Calculated properties

- Al4 As1 Ga4 P7 (space group P3m1), [0001] axis strained by +1%, remaining dimensions unchanged: PBEsol calculated smallest valence-to-conduction band gap at the same k-point 1.209 eV
- Ni (space group Fm-3m): r2SCAN elastic-constant Debye temperature TD 521.8 K [experiment: Debye temperature = 440 K (calorimetric, fit at T near theta/2)]
- Co3 Ta1 (space group P3m1), at p = 5 GPa: PBEsol (remark: doubtful) spin polarization P close to the Fermi level -14.41 %, max. atomic spin moment ms 0.887 μ_B
- In1 Li1 O6 Si2 (space group Pmm2): MACE-MPA-0 (machine-learned potential) bulk modulus B 134 GPa
- Tl2Ba2CuO6 (space group I4/mmm), +3% uniaxial strain along [110]: PBE calculated bandgap energy 0.00 eV
- C2 Mo1 Se2 Te1 (space group P2/m): PBE (remark: doubtful: it includes the strain energy of another functional's geometry) formation enthalpy 0.84 eV atom⁻¹
- Bi1 Cl4 Na1, 2D sheet: LAK electron affinity (EA) 4.46 eV
- C1 Ti1 W1 (space group R3m): PBE atomic volume 12.8 A^3/atom
- Pb2BiVO6 (space group P4/mmm): PET-OMat-S (machine-learned potential) (remark: not the ground state) atomic volume 14.7 A^3/atom [experiment: Pb2BiVO6 (Pc): volume = 16.36 Å³/atom (diffraction)]
- Se1 Sn1, 2D sheet, cell parameters taken from GeSe: PBE average nearest-neighbor distance ⟨dNN⟩ 2.728 Å, thickness t measured between outermost atomic centres 3.272 Å
- Bi1 Li2 Nb1 O6 (space group R-3): PBEsol hole effective mass (harmonic mean over directions) 2.158 m0
- Mn2 Mo1 Ru4 Zr1 (space group R-3m), under biaxial strain of +1.5% in the (0001) plane: PET-OMat-S (machine-learned potential) energy relative to the unstrained structure 7.622 meV/atom, average in-plane stress (tensile positive) 5.327 GPa
- RuNbO4 (space group Cmmm): LAK density of electronic states g(E) within roughly 0.2 eV on either side of the Fermi level 0.346 states/eV per atom, spin polarization P close to the Fermi level -71.85 %, max. atomic spin moment ms 0.976 μ_B
- Ag1 Pt1 (space group P-6m2), uniaxial [0001] strain of +0.75%: AM05 atomic volume 15.7 A^3/atom
- InSe, sheet, +3% biaxial strain in its plane: LDA calculated smallest valence-to-conduction band gap at the same k-point 1.804 eV
- In2 Pb2 Se5 (space group P-3m1): rev-vdW-DF2 minimum optical phonon frequency ω_min at the Γ point (imaginary modes negative) 27.29 1/cm
- Cd1 O4 Zn3 (space group P-4m2): PBE atomic volume 13.4 A^3/atom
- Bi1 Sb1 Se1 Te2, 2D sheet, in-plane εxx = εyy = +2%: PBE (remark: doubtful) ionization energy 5.39 eV
- Cr1 O3 (space group Ama2): PBE+D3(BJ) minimum optical phonon frequency ω_min at the Γ point (imaginary modes negative) 75.50 1/cm, average high-frequency dielectric constant 4.175, long-wavelength refractive index n∞ averaged over polarisation directions 2.043 [experiment: Cr1 O3 (Ama2): refractive index = 1.634 (film, at 193 nm)]
- HfZr2WC4 (space group Cm): rev-vdW-DF2 density of electronic states g(E) within roughly 0.2 eV on either side of the Fermi level 0.298 states/eV per atom
- pyrite-type CdS2 (space group Pa-3), uniaxial [111] strain of +2%: PBEsol energy relative to the unstrained structure 1.681 meV/atom, uniaxial stress (+ tensile, − compressive) 1.403 GPa
- Cd1 Se2 Sn1 (space group P-6m2): rVV10 density of electronic states g(E) within roughly 0.2 eV on either side of the Fermi level 0.355 states/eV per atom
- Co1 Hf1 Si2 V1 (space group I-4m2), cell parameters taken from HfCoNiSi2: PBEsol average nearest-neighbor distance ⟨dNN⟩ 2.350 Å, mean V-site bond distance (CN = 4) 2.261 Å
- VNbAs2Cl2 (space group P2/m): PBEsol (remark: doubtful: the average over energy may be far from the value at the Fermi level itself, and can even change the other way) density of electronic states g(E) within roughly 0.4 eV on either side of the Fermi level 0.440 states/eV per atom